Calculated properties

r²SCAN+rVV10 run on PtBa₃Se₅ (P6₃/mcm) finished: cell volume per atom = 28.6 Å³ per atom
r²SCAN+U run on MoO₂H (Cmc2₁) finished: cell volume per atom = 10.6 Å³ per atom
r²SCAN+U run on melilite-type MnBa₂Si₂O₇ finished: cell volume per atom = 15.7 Å³ per atom
r²SCAN run on Hg₄Sc₃Si (Immm) finished: cell volume per atom = 21.9 Å³ per atom
r²SCAN run on USi (Pnma) finished: cell volume per atom = 22.1 Å³ per atom
GGA-PBE run on TiYSi (Pnma) finished: cell volume per atom = 20.5 Å³ per atom
r²SCAN run on BeLiBN₂ (P2/m) finished: cell volume per atom = 7.2 Å³ per atom
r²SCAN run on Hg₃K₂S₄ (Ibam) finished: cell volume per atom = 26.9 Å³ per atom
HSE run on Li₄RbCl₅ (I4̄) finished: cell volume per atom = 24.1 Å³ per atom
r²SCAN run on NaCa₄B₃O₉ (Ama2) finished: cell volume per atom = 11.5 Å³ per atom; vs experimental value: volume = 11.50 Å³/atom (295 K, diffraction)
r²SCAN0 run on BeCsF₃ (Ama2) finished: cell volume per atom = 18.9 Å³ per atom; vs experimental value: BeCsF3 (Pnma): volume = 18.54 Å³/atom (diffraction)
r²SCAN run on Al₂Mn₃Ta (I4/mmm) finished: cell volume per atom = 14.5 Å³ per atom
r²SCAN run on Li₄GeSe₄ (Fmm2) finished: cell volume per atom = 22.1 Å³ per atom
r²SCAN run on YLaSi₂O₇ (C2) finished: cell volume per atom = 13.7 Å³ per atom
GGA-PBE run on AlPd₈Rh (Cmmm) finished: cell volume per atom = 15.0 Å³ per atom
r²SCAN run on Fe₄Th₃Si₄ (I4/mmm) finished: cell volume per atom = 17.7 Å³ per atom
r²SCAN+rVV10 run on AlMg₂KSe₄ (I4̄2m) finished: cell volume per atom = 26.1 Å³ per atom
HSEsol run on Tl₂TeS₂ (Cmc2₁) finished: cell volume per atom = 28.0 Å³ per atom
r²SCAN run on AlCrO3(AsO4) (P-1), no spin finished: cell volume per atom = 12.3 Å³ per atom
r²SCAN run on CaFe2Co2B4 (P-4), no spin finished: cell volume per atom = 10.0 Å³ per atom
r²SCAN run on PbHgNa₂ (P6₃/mmc) finished: cell volume per atom = 28.7 Å³ per atom
r²SCAN run on Ni2VSe4 (C2/m) finished: cell volume per atom = 18.0 Å³ per atom
r²SCAN+rVV10 run on NbAgSe₂ (P6̄m2) finished: cell volume per atom = 21.5 Å³ per atom
r²SCAN run on Heusler Ru2TiSn (Fm-3m) finished: cell volume per atom = 15.3 Å³ per atom